Simulation summary

GGA-PBEsol predicts that Zn$_{2}$MgMo (No. 123) (cell parameters taken from MoAgZn$_{2}$) has a density of states within about 0.2 eV of the Fermi level of 0.460 states/eV per atom, a mean Fermi velocity of 5.792 10⁵ m/s, a Drude plasma energy (mean over directions) of 5.952 eV, a Drude plasma energy (in the basal plane) of 6.487 eV, a Drude plasma energy (along c) of 4.704 eV and a resistivity times mean free path, ρλ (mean over directions) of 9.507 10⁻¹⁶ Ω m².

r²SCAN gives B1 GaAs a density of states within about 0.2 eV of the Fermi level of 0.523 states/eV per atom and a mean Fermi velocity of 9.228 10⁵ m/s.

GGA-PBEsol gives Li (No. 229) (+2.4% axial strain in the [001] direction) a density of states within about 0.2 eV of the Fermi level of 0.482 states/eV per atom, a mean Fermi velocity of 8.340 10⁵ m/s, a Drude plasma energy (mean over directions) of 6.721 eV, a Drude plasma energy (in the basal plane) of 6.732 eV, a Drude plasma energy (along c) of 6.697 eV and a resistivity times mean free path, ρλ (mean over directions) of 9.401 10⁻¹⁶ Ω m². Measurements on unstrained Li (Im-3m) find a plasma energy of 6.4 eV (by fitting optical data) and a plasma energy of 6.4 eV (Drude fit to optical data).

rVV10 predicts that MoPtS2Se2 (P-6m2) has a density of states within about 0.2 eV of the Fermi level of 0.528 states/eV per atom.

GGA-PBEsol gives AlRh$_{3}$Ca$_{2}$ (No. 166) a density of states within about 0.2 eV of the Fermi level of 0.513 states/eV per atom, a shear modulus (Hill average) of 47.88 GPa, a Young's modulus (Hill average) of 126.5 GPa, an elastic constant C11 of 199.4 GPa, an elastic constant C12 of 82.68 GPa and an elastic constant C13 of 75.47 GPa.

DFT-LDA gives Nb5Ga (P2/m) a density of states within about 0.2 eV of the Fermi level of 0.882 states/eV per atom.

r2SCAN-L predicts that NiV$_{2}$ (No. 69) (ε$_{biax}$ = +2% in the (010) plane, all other strains zero) has a density of states within about 0.2 eV of the Fermi level of 1.102 states/eV per atom, a mean Fermi velocity of 3.074 10⁵ m/s, an energy relative to the unstrained cell of 13.07 meV/atom and a mean in-plane stress, positive in tension of 8.303 GPa.

DFT-LDA predicts that PtCu2Zn3 (P4/mmm) has a density of states within about 0.2 eV of the Fermi level of 0.283 states/eV per atom.

OFR2 predicts that ZnHfAl (No. 107) (cell parameters taken from MgHfZn) has a density of states within about 0.2 eV of the Fermi level of 0.542 states/eV per atom and a mean Fermi velocity of 5.155 10⁵ m/s.

DFT-LDA gives CsCl-type ZnLa (No. 221) a density of states within about 0.2 eV of the Fermi level of 1.080 states/eV per atom and a mean Fermi velocity of 3.956 10⁵ m/s.

r²SCAN gives Hf$_{2}$S (No. 194) ((0001) in-plane biaxial strain of +1.5%) a density of states within about 0.2 eV of the Fermi level of 0.366 states/eV per atom, an energy relative to the unstrained cell of 6.350 meV/atom and a mean in-plane stress, positive in tension of 3.582 GPa.

GGA-PBEsol gives PbMnY (No. 194) a density of states within about 0.2 eV of the Fermi level of 0.994 states/eV per atom, a spin polarisation near the Fermi level of -54.00 %, a shear modulus (Hill average) of 40.09 GPa, a Young's modulus (Hill average) of 100.3 GPa, an elastic constant C11 of 140.0 GPa and an elastic constant C12 of 71.11 GPa.

MS-B86bl gives Fe3Ge (Pm-3n) a density of states within about 0.2 eV of the Fermi level of 0.476 states/eV per atom, a spin polarisation near the Fermi level of -26.23 % and a largest spin moment on one atom of 2.617 μB. As measured, Fe3Ge (Pm-3m) has an ordered moment of 2.2 μB (for Fe, by magnetisation measurements).

r2SCAN+D3(BJ) gives HfSeTe (No. 156) (external pressure of 1.5 GPa) a density of states within about 0.2 eV of the Fermi level of 0.186 states/eV per atom.

HISS predicts that ordered TaSi$_{1.5}$Ge$_{0.5}$C$_{2}$ (No. 160) (external pressure of 6 GPa) has a density of states within about 0.2 eV of the Fermi level of 0.149 states/eV per atom.

r2SCAN+rVV10 gives VMo2CrO6 (R3) a density of states within about 0.2 eV of the Fermi level of 0.436 states/eV per atom.

GGA-PBEsol gives Cu$_{3}$MoTi$_{4}$ (No. 123) a density of states within about 0.2 eV of the Fermi level of 1.022 states/eV per atom, a spin polarisation near the Fermi level of -0.55 %, a shear modulus (Hill average) of 45.20 GPa, a Young's modulus (Hill average) of 123.1 GPa, an elastic constant C11 of 201.2 GPa and an elastic constant C12 of 140.3 GPa.

TASK gives ZrTe$_{2}$ (No. 166) a density of states within about 0.2 eV of the Fermi level of 0.114 states/eV per atom.

HSE predicts that VMgGe (No. 129) (external pressure of 6 GPa) has a density of states within about 0.2 eV of the Fermi level of 0.417 states/eV per atom.

rVV10 gives PtTe (No. 166) ((0001) in-plane biaxial strain of +0.8%) a density of states within about 0.2 eV of the Fermi level of 0.518 states/eV per atom, a mean Fermi velocity of 7.297 10⁵ m/s, an energy relative to the unstrained cell of 1.379 meV/atom and a mean in-plane stress, positive in tension of 1.087 GPa.

AM05 gives SnAg$_{4}$Sb (No. 123) ((110) in-plane biaxial strain of +1.5%) a density of states within about 0.2 eV of the Fermi level of 0.337 states/eV per atom and a mean in-plane stress, positive in tension of 1.846 GPa.

HSE predicts that Ta3In (P4/mmm) (+2.4% uniaxial strain along [001], other dimensions held) has a density of states within about 0.2 eV of the Fermi level of 0.404 states/eV per atom and a mean Fermi velocity of 4.850 10⁵ m/s.

vdW-DF-cx gives Hf$_{2}$N (No. 164) a density of states within about 0.2 eV of the Fermi level of 0.803 states/eV per atom and a mean Fermi velocity of 3.069 10⁵ m/s.

rVV10 predicts that Ni$_{5}$SbTe$_{2}$ (No. 139) (external pressure of 8 GPa) has a density of states within about 0.2 eV of the Fermi level of 0.739 states/eV per atom.

HISS predicts that Ti2Bi (I4/mmm) (+2% biaxial strain in the (100) plane) (remark: doubtful: the cells may be in different spin or electronic states, so their differences needn't come from the stated change) has a density of states within about 0.2 eV of the Fermi level of 0.512 states/eV per atom and an energy relative to the unstrained cell of 4.864 meV/atom.

vdW-DF2 predicts that MoWTaHf (No. 47) has a density of states within about 0.2 eV of the Fermi level of 1.357 states/eV per atom, a mean Fermi velocity of 4.625 10⁵ m/s, a Drude plasma energy (mean over directions) of 7.504 eV and a resistivity times mean free path, ρλ (mean over directions) of 5.090 10⁻¹⁶ Ω m².

HSE gives Al$_{2}$NiAg$_{3}$La$_{2}$ (No. 156) (cell parameters taken from La$_{2}$Pd$_{3}$NiAl$_{2}$) a density of states within about 0.2 eV of the Fermi level of 0.583 states/eV per atom.

HSE03 predicts that IrTaSi$_{2}$ (No. 26) has a density of states within about 0.2 eV of the Fermi level of 0.208 states/eV per atom.

optB88-vdW gives Ga$_{2}$PdLaSi (No. 107) a density of states within about 0.2 eV of the Fermi level of 0.365 states/eV per atom.

HSE gives W$_{3}$Ta$_{2}$Ti (No. 123) a density of states within about 0.2 eV of the Fermi level of 0.872 states/eV per atom.

HSE predicts that SnP3 (Pmm2) has a density of states within about 0.2 eV of the Fermi level of 0.215 states/eV per atom.

r²SCAN gives Mg2LuAg (F-43m) (on the lattice of Mg2LaAg) a density of states within about 0.2 eV of the Fermi level of 0.624 states/eV per atom and a mean Fermi velocity of 5.669 10⁵ m/s.